Computed values

Hf2CSn MAX phase in P63/mmc; r²SCAN+rVV10; electronic density of states near the Fermi level (within about 0.4 eV) 0.328 states/eV per atom
SnSi$_{2}$ in P3m1, no. 156, Co substitutional on Si (site 6 of 8), 1 in 32; PBE+rVV10L; calculated HOMO-LUMO gap 0.000 eV
α-Si$_{3}$N$_{4}$, neutral missing N atom (site 4 of 4), 28-atom cell; DFT-PBE; mean outward relaxation of the nearest neighbours around the defect -0.077 Å; maximum displacement of a host atom from its unrelaxed position 0.077 Å
ScGaO$_{3}$ in R32, no. 155; SevenNet-l3i5 (machine-learned potential); bulk modulus K 181 GPa
Sr$_{2}$MgB$_{2}$S$_{6}$(100) slab in C2/m, no. 12, 14.5 Å film; DFT-PBEsol; surface energy per unit area 0.5 J/m2
CoNi$_{2}$Si$_{6}$(100) slab in Immm, no. 71, 7.6 Å film; DFT-r2SCAN; electronic density of states near the Fermi level (within about 0.2 eV) 0.258 states/eV per atom
sodium gallium telluride (NaGaTe2) in I4/mcm, (101) surface, 7.8 Å film; DFT-r2SCAN; IP 5.2 eV
HfSiO$_{4}$(100) slab in P$\bar{4}$2$_{1}$m, no. 113, 4.5 Å film; WC; E$_{vac}$ − E$_{CBM}$ 3.0 eV
rock salt LiCl(110) slab in Fm$\bar{3}$m, no. 225, 10.7 Å film; DFT-PBE; surface energy per unit area 0.3 J/m2
AlBN$_{2}$(010) slab in Cm, no. 8, 5.4 Å film; DFT (LDA); E$_{vac}$ − E$_{CBM}$ 3.2 eV
CoAl in R$\bar{3}$m, no. 166, Ga substitutional on Co, 1 in 16; DFT-PBEsol; unit-cell edge length a 2.680 Å; c-axis lattice parameter 11.66 Å; mean dopant–neighbour distance over the 12 closest atoms 2.626 Å; change in average atomic volume 1.237 %
NbMoN$_{2}$ in P3m1, no. 156, Ta substitutional on Nb (site 2 of 2), 1 in 8; DFT-PBE; unit-cell edge length a 2.901 Å; c-axis lattice parameter 11.52 Å; mean dopant–neighbour distance over the 6 closest atoms 2.250 Å; change in average atomic volume 0.040 %
WMoSeTe3 in P3m1, neutral Li interstitial, 24-atom cell, from the pure elements; rev-vdW-DF2; energy of formation -0.4 eV
LiZn3 in P63/mmc, Ag substituting for Zn, 5.56% Ag; optB86b-vdW (remark: doubtful: the k-mesh, or the interpolation on it, may be too coarse); electronic density of states near the Fermi level (within about 0.4 eV) 0.235 states/eV per atom
ordered In$_{0.5}$Al$_{0.5}$P(11$\bar{2}$0) slab in P3m1, no. 156, 18.0 Å film; HSE06@PBE; calculated band gap E$_{g}$ 2.0 eV [observed: In0.5Al0.5P (zincblende random alloy, F-43m): smallest direct gap = 2.6 eV (film, low-temperature optical absorption)]
Mo$_{2}$S$_{2}$SeTe in P3m1, no. 156, neutral Se antisite on the S site (site 1 of 2), under -3% of biaxial strain in the (0001) plane, 24-atom cell; PBE+D3(BJ); calculated largest eigenvalue gap in the neighborhood of the Fermi level 0.528 eV; calculated HOMO-LUMO gap 0.528 eV
vacancy-ordered double perovskite Cs$_{2}$SnBr$_{6}$(111) slab, 12.5 Å film; HSE06@PBE; IP 7.1 eV
Ti2S3Se in P3m1, neutral Se vacancy, 24-atom cell, from the pure elements; PBE+D3(BJ); energy of formation 2.7 eV
WGeSi(100) slab in I4mm, no. 107, 4.9 Å film; revPBE; electronic density of states near the Fermi level (within about 0.2 eV) 0.491 states/eV per atom
Ge5SiC2 in P3m1; DFT-PBEsol; ΔE$_{f}$ 0.5 eV per atom
ordered Ga$_{0.75}$Al$_{0.25}$As(010) slab in Cm, no. 8, 8.1 Å film; SCAN; E$_{vac}$ − E$_{CBM}$ 3.9 eV
InAl$_{2}$BP$_{4}$ in P3m1, no. 156, neutral missing Al atom (site 2 of 2), 32-atom cell; PBE+D3(BJ) (remark: doubtful); net magnetic moment of the simulation cell (spin only) 0.335 μB; largest single-site spin moment (m$_{max}$) 0.056 μB
ordered PbTe$_{0.75}$S$_{0.25}$ in Pm$\bar{3}$m, no. 221; DFT-PBE; highest Γ-point phonon frequency of the simulation cell 82.46 cm⁻¹
PtNi2 in I4/mmm, (100) surface, 4.0 Å film; DFT (LDA) (remark: doubtful: the cell's symmetry or starting geometry may have kept it from a lower structure); mean nearest-neighbour (NN) spacing 2.370 Å; slab thickness d between the centres of the outermost atoms 2.894 Å; shortest interatomic distance 2.248 Å
Li8Au4Ga2AsP in Pm; DFT-PBEsol; calculated band gap E$_{g}$ 0.0 eV
In$_{3}$AsSb$_{2}$(100) slab in I$\bar{4}$m2, no. 119, 6.8 Å film; DFT-PBEsol; mean nearest-neighbour (NN) spacing 2.737 Å; slab thickness d between the centres of the outermost atoms 5.184 Å; shortest interatomic distance 2.638 Å
SrBa$_{2}$F$_{6}$ in P$\bar{3}$m1, no. 164; SevenNet-0 (machine-learned potential); volume per atom 19 A^3/atom
Ba3SrH6N2Se12 in P-6; HSE06@PBE; calculated HOMO-LUMO gap 0.729 eV
WS$_{3}$ in P4/ncc, no. 130; rev-vdW-DF2; ΔE$_{f}$ -0.4 eV per atom
Ta$_{2}$NbSi$_{6}$ in C222, no. 21, neutral Si antisite on the Ta site, 36-atom cell; DFT-r2SCAN; electronic density of states near the Fermi level (within about 0.4 eV) 0.294 states/eV per atom
Au$_{2}$WS$_{4}$ in P$\bar{4}$2m, no. 111, nanosheet, 1 layer; DFT-PBE; IP 4.9 eV
Al2Cd in I4/mmm; DFT-PBEsol; electronic density of states near the Fermi level (within about 0.4 eV) 0.408 states/eV per atom